Calculated properties

Q: What does HSE06@PBE give for CuPt-ordered Ga2PAs (R3m) (+1.5% uniaxial strain along [0001])?
A: The computed energy band gap is 1.35 eV.
Experiment gives unstrained GaP0.5As0.5 (alloy, F-43m) a band gap of 2.05 eV.

Q: What does GGA-PBEsol give for rhombohedral Ga₂SbBi (R3m, no. 160)?
A: The lowest q = 0 optical phonon frequency ν_opt (minus sign if imaginary) is 34.16 1/cm.

Task: estimate the HSE06@PBE result for rhombohedral Rb₅AuSb₂ (R3̄m, no. 166) (at the lattice parameters of K₅AuSb₂).
Answer: computed minimum direct band gap 1.852 eV

Task: estimate the revTPSS result for α-quartz SiO2 (P3221).
Answer: volume 13.2 Å³/atom
Experiment gives SiO2 (P3221) a volume of 12.56 Å³/atom (diffraction).

Q: What does GGA-PBE give for HfZrCuAl (F-43m)?
A: The near-Fermi-level density of states (DOS, window half-width ≈ 0.2 eV) is 1.679 states/eV per atom and the average band velocity magnitude at EF is 2.273 10⁵ m/s.

Task: estimate the GGA-PBE result for CuPt-ordered InGaAs2 (R3m) (-0.5% biaxial strain in the (0001) plane) (remark: without LO-TO splitting).
Answer: highest Γ-point phonon frequency 236 1/cm

Task: estimate the GGA-PBEsol result for orthorhombic BaSrHfTiO₆ (Pmm2, no. 25) (remark: doubtful).
Answer: hole eff. mass (directional harmonic avg.) 1.234 m₀

Q: What does HSE06@PBE give for wurtzite AlAs (P63mc)?
A: The computed minimum direct band gap is 2.395 eV.
In the lab, AlAs (F-43m) shows a smallest direct gap of 3.13 eV (Γ point).

Task: estimate the GFN1-xTB (tight binding) result for indium phosphide (InP).
Answer: volume 26.7 Å³/atom
In experiments on it, the volume is 25.03 Å³/atom (diffraction).

Q: What does LDA give for orthorhombic lead(II) bromide (PbBr₂) (Cmce, no. 64) (+0.5% (001) biaxial strain)?
A: The E(ε) − E(0) is 0.167 meV per atom and the mean in-plane stress σ∥ (positive = tensile) is 0.155 GPa.

Q: What does GFN1-xTB (tight binding) give for monoclinic GeSi₂N₄ (Pm, no. 6) (uniaxial strain ∥ [001]: -3%)?
A: The hole eff. mass (directional harmonic avg.) is 1.937 m₀, the E(ε) − E(0) is 6.253 meV per atom and the uniaxial stress (tension positive) is -5.425 GPa.

Task: estimate the r²SCAN result for In7P2As5 (R3m).
Answer: unit-cell parameter a 4.278 Å, cell parameter along the c axis 73.36 Å, theoretical density 5.313 g/cm^3 and ⟨dNN⟩ 2.606 Å

Task: estimate the LDA result for ZrW4C5 (P-6m2) (on the lattice of NbW4C5).
Answer: near-Fermi-level density of states (DOS, window half-width ≈ 0.2 eV) 0.339 states/eV per atom

Task: estimate the GGA-PBEsol result for orthorhombic In₂GaSb₂Bi (Imm2, no. 44) (uniaxial strain ∥ [001]: -1.5%).
Answer: maximum distance from Ga to its first-shell neighbors 2.749 Å and ⟨ε⊥⟩ 0.555 %

Task: estimate the GGA-PBE result for trigonal B₂NSb (P3m1, no. 156).
Answer: volume 12.2 Å³/atom

Task: estimate the GGA-PBE result for trigonal Mg₃CdZn₂Se₆ (P3m1, no. 156) (sheared by +2.25% between the [11̄00] and [0001] axes) (remark: without LO-TO splitting).
Answer: highest Γ-point phonon frequency 314 1/cm

Q: What does GGA-PBEsol give for trigonal Y₃C₂Br (P3̄m1, no. 164) ((0001) in-plane biaxial strain of +1.5%, no out-of-plane cell relaxation)?
A: The E(ε) − E(0) is 5.489 meV per atom and the mean in-plane stress σ∥ (positive = tensile) is 3.517 GPa.

Task: estimate the GGA-PBE result for tetragonal hafnium disulfide (HfS₂) (P4₂/nmc, no. 137).
Answer: volume 20.4 Å³/atom

Q: What does r²SCAN give for AgInIr4O8 (F-43m)?
A: The near-Fermi-level density of states (DOS, window half-width ≈ 0.4 eV) is 0.250 states/eV per atom.

Q: What does HSEsol give for orthorhombic SrPbZr₂O₆ (Amm2, no. 38)?
A: The computed minimum direct band gap is 4.543 eV.

Task: estimate the PET-MAD-S 1.6 (machine-learned potential) result for tetragonal HfNbC₂ (P4/mmm, no. 123).
Answer: lowest q = 0 optical phonon frequency ν_opt (minus sign if imaginary) 161.1 1/cm

Q: What does MACE-MPA-0 (machine-learned potential) give for PbSrTi2O6 (P4mm) (remark: without LO-TO splitting)?
A: The highest Γ-point phonon frequency is 812 1/cm.

Task: estimate the MACE-MPA-0 (machine-learned potential) result for tetragonal lanthanum dicarbide (uniaxial strain ∥ [001]: -0.8%).
Answer: lowest q = 0 optical phonon frequency ν_opt (minus sign if imaginary) 257.0 1/cm

Task: estimate the SevenNet-0 (machine-learned potential) result for TiSiC2 (Cm).
Answer: volume 11.7 Å³/atom

Q: What does GGA-PBEsol give for a free-standing 2D crystal of As₄P₃Br₃ (uniaxially strained by +2.4% along a shortest lattice vector)?
A: The computed minimum direct band gap is 0.718 eV.

Task: estimate the PBE+D3(BJ) result for CsCl-type cesium bromide (at a pressure of 2 GPa).
Answer: computed energy band gap 4.78 eV
Experimentally, CsBr (Pm-3m) at ambient pressure has a band gap of 7.3 eV.

Task: estimate the GGA-PBE result for MgZn5O6 (P31m) (-1.5% biaxial strain in the (0001) plane).
Answer: volume 12.2 Å³/atom

Task: estimate the GGA-PBEsol result for hexagonal Pd₂Au (P6₃/mmc, no. 194) (at a pressure of 6 GPa).
Answer: unit-cell parameter a 4.467 Å, cell parameter along the c axis 5.275 Å, theoretical density 14.93 g/cm^3, ⟨dNN⟩ 2.598 Å and average first-shell bond length around the Pd site 2.817 Å

Q: What does GGA-PBE give for trigonal InGaAsSb (P3m1, no. 156)?
A: The near-Fermi-level density of states (DOS, window half-width ≈ 0.2 eV) is 0.120 states/eV per atom.

Task: estimate the HSE result for orthorhombic GaB₃SbAs₃ (Ima2, no. 46) (remark: doubtful: it includes the strain energy of another functional's geometry).
Answer: energy difference ΔE with respect to the R3m ordered configuration 9.293 meV per atom

Task: estimate the r²SCAN result for tetragonal Sr₂HfPbO₆ (P4/mmm, no. 123).
Answer: volume 14.5 Å³/atom

Task: estimate the RPBE result for a free-standing 2D crystal of ordered Mo₀.₅W₀.₅S₂.
Answer: CBM depth below vacuum 4.08 eV